Q: What does r2SCAN meta-GGA give for C substituting for N in α-LiH2N (I-4) (12.5% C) (remark: doubtful: two programs disagree under PBEsol)?
A: The largest spin moment on one atom is 0.418 μB.

Q: What does PBE+U give for Li<sub>2</sub>CuW<sub>2</sub>O<sub>8</sub> (P-1)?
A: The largest spin moment on one atom is 0.722 μB.
Experimentally, Li2CuW2O8 (P-1) has an ordered moment of 0.65 μB (for Cu, at 1.5 K, by neutron diffraction, on a polycrystal).

Q: What does r2SCAN meta-GGA give for a N<sub>O</sub> center (site 3 of 3) in Ba<sub>3</sub>Ti<sub>2</sub>O<sub>7</sub> (Fmm2) (1 out of 14) (remark: doubtful)?
A: The largest spin moment on one atom is 0.610 μB.

Q: What does DFT (PBE) give for a Cd<sub>Al</sub> center in CoCuAl (F-43m) (1 out of 8)?
A: The largest spin moment on one atom is 0.862 μB.